1. ZrWAl6 in P4/mmm: EAM (force field) (remark: doubtful: it relaxed to a cell whose proportions differ from the given one's by over 8%) elastic constant C44 15.72 GPa, Poisson's ratio (Voigt–Reuss–Hill average) 0.427, v_L (polycrystal) 4.429 km/s, transverse sound velocity v_t of the polycrystalline aggregate 1.580 km/s, Debye temperature from elastic constants 205.7 K
2. Lu in P63/mmc: PET-OMAD-S (machine-learned potential) elastic constant C44 22.02 GPa, Poisson's ratio (Voigt–Reuss–Hill average) 0.260, v_L (polycrystal) 2.792 km/s, transverse sound velocity v_t of the polycrystalline aggregate 1.590 km/s, Debye temperature from elastic constants 175.3 K; vs experiment: C44 = 26.8 GPa (295 K, measured values compiled by Hearmon), Poisson's ratio = 0.27, longitudinal speed of sound = 2.765 km/s (293 K), transverse speed of sound = 1.574 km/s (293 K), Debye temperature = 183.2 K (0 K, calorimetric)
3. hexagonal diamond tin in P6₃/mmc: DFT-PBEsol elastic constant C44 18.56 GPa, Poisson's ratio (Voigt–Reuss–Hill average) 0.273, empirically estimated Vickers hardness 3.463 GPa, v_L (polycrystal) 3.596 km/s, transverse sound velocity v_t of the polycrystalline aggregate 2.009 km/s, Debye temperature from elastic constants 204.2 K; vs experiment: Sn (I41/amd): Poisson's ratio = 0.34 (298 K), Vickers hardness = 5 kgf/mm² (typical value), longitudinal speed of sound = 3320 m/s (298 K, rolled), transverse speed of sound = 1.67 km/s (polycrystal, 295 K), Debye temperature = 200 K (calorimetric, limit T to 0 K)
4. scandium indium yttrium nitride Sc₂InYN₄ in R3̄m: PET-OMAD-S (machine-learned potential) elastic constant C44 100.6 GPa, Poisson's ratio (Voigt–Reuss–Hill average) 0.236, v_L (polycrystal) 7.452 km/s, transverse sound velocity v_t of the polycrystalline aggregate 4.382 km/s, Debye temperature from elastic constants 627.1 K
5. ordered ZnS₀.₅Te₀.₅ in P3m1: PET-OMAD-S (machine-learned potential) elastic constant C44 19.78 GPa, Poisson's ratio (Voigt–Reuss–Hill average) 0.307, v_L (polycrystal) 4.272 km/s, transverse sound velocity v_t of the polycrystalline aggregate 2.255 km/s, Debye temperature from elastic constants 262.0 K
6. γ-titanium aluminide in P4/mmm, at 4 GPa: PET-OMAD-S (machine-learned potential) elastic constant C44 121.9 GPa, Poisson's ratio (Voigt–Reuss–Hill average) 0.271, v_L (polycrystal) 7.253 km/s, transverse sound velocity v_t of the polycrystalline aggregate 4.066 km/s, Debye temperature from elastic constants 543.4 K; vs experiment: TiAl (γ, P4/mmm) at ambient pressure: Poisson's ratio = 0.238
7. As₂Ga₃N in I4̄m2: PET-OMAD-S (machine-learned potential) elastic constant C44 57.72 GPa, Poisson's ratio (Voigt–Reuss–Hill average) 0.279, empirically estimated Vickers hardness 6.947 GPa, v_L (polycrystal) 5.162 km/s, transverse sound velocity v_t of the polycrystalline aggregate 2.857 km/s, Debye temperature from elastic constants 359.5 K
8. potassium lanthanum oxide KLaO₂ in R3̄m: PET-OMAD-S (machine-learned potential) elastic constant C44 45.63 GPa, Poisson's ratio (Voigt–Reuss–Hill average) 0.212, v_L (polycrystal) 6.273 km/s, transverse sound velocity v_t of the polycrystalline aggregate 3.792 km/s, Debye temperature from elastic constants 476.4 K
9. AlB2-type titanium diboride in P6/mmm: PET-OMAD-S (machine-learned potential) elastic constant C44 238.8 GPa, Poisson's ratio (Voigt–Reuss–Hill average) 0.118, v_L (polycrystal) 11.17 km/s, transverse sound velocity v_t of the polycrystalline aggregate 7.354 km/s, Debye temperature from elastic constants 1180 K; vs experiment: C44 = 250 GPa (single crystal), Poisson's ratio = 0.11 (AlB2 type), longitudinal speed of sound = 10.91 km/s (typical polycrystalline ceramic, density 4.48 g/cm3), transverse speed of sound = 7450 m/s (ceramic, ultrasonic), Debye temperature = 1024 K
10. HfNbCN in P3m1: SevenNet-l3i5 (machine-learned potential) elastic constant C44 125.3 GPa, Poisson's ratio (Voigt–Reuss–Hill average) 0.303, v_L (polycrystal) 6.711 km/s, transverse sound velocity v_t of the polycrystalline aggregate 3.566 km/s, Debye temperature from elastic constants 522.0 K
11. intermetallic ScAg₂Al in Fm3̄m: DFT-PBEsol elastic constant C44 59.39 GPa, Poisson's ratio (Voigt–Reuss–Hill average) 0.363
12. CsCl-type TlY: DFT-PBEsol elastic constant C44 37.78 GPa, Poisson's ratio (Voigt–Reuss–Hill average) 0.355